Simulation summary

NaYC2O6 [C2], +0.8% uniaxial strain along [100]; GGA-PBE (remark: doubtful); electron effective mass 2.10 m₀
GeZn3O4 [P4/mmm]; GGA-PBEsol; E_f -1.13 eV/atom
cubic SrRuO3 [Pm-3m]; r²SCAN (remark: not the ground state); volume 12.3 Å³ per atom; vs experiment: SrRuO3 (Pnma): volume = 12.08 Å³/atom (diffraction)
Ag2MnI6O18 [P3]; r²SCAN; magnetic moment per atom 0.11 μB/atom
WSSe, two-dimensional structure, biaxial in-plane strain ε = +1%; GGA-PBEsol; computed band gap 1.62 eV
Bi2Sb2Se3Te3 [Cm], -2% [010] uniaxial strain; PET-OMat-S+D3(BJ) (machine-learned potential); volume 30.0 Å³ per atom
TaNbS5 [Cm]; GGA-PBEsol; ρ_calc 4.168 g/cm3; mean NN distance 2.271 angstrom; unit-cell edge length a 14.61 angstrom; cell length b 4.723 angstrom; length of lattice vector c 5.013 angstrom; conventional-cell β 90.52 °
cubic perovskite BaTiO3; GW (G0W0 from PBE); computed band gap 3.03 eV; vs experiment: band gap = 3.41 eV (thermal gap from high-temperature equilibrium conductivity (above 600 C), conductivity minimum vs PO2)
Ba2MnVSb4 [I-4m2], under biaxial strain of +3% in the (001) plane; MACE-MPA-0 (machine-learned potential) (remark: not the ground state); volume 31.6 Å³ per atom
PbHfO3 [Amm2], +2.4% biaxial strain in (100), no Poisson relaxation; GLLB-SC; electron effective mass 0.41 m₀
BaPbZrNbO6 [P4mm]; SevenNet-0 (machine-learned potential); E_f -2.61 eV/atom
In3Ga2P3As2 [Imm2], under biaxial strain of +0.5% in the (001) plane; GGA-PBEsol; longest In–neighbour distance in the first coordination sphere 2.605 angstrom; εzz (z normal to the (001) plane) -0.517 %
RhCu [P63/mmc], constrained to the CoCu lattice; GGA-PBE (remark: doubtful); DOS within ~0.2 eV of EF 1.212 states/eV per atom
Ge2SbAsTe5 [P3m1], -0.8% biaxial strain in the (0001) plane; GLLB-SC; computed band gap 0.30 eV
Pt [Fm-3m]; r²SCAN+rVV10; volume 15.2 Å³ per atom; vs experiment: volume = 15.08 Å³/atom (diffraction)
TiWRh2 [P4/mmm]; GGA-PBE; volume 15.0 Å³ per atom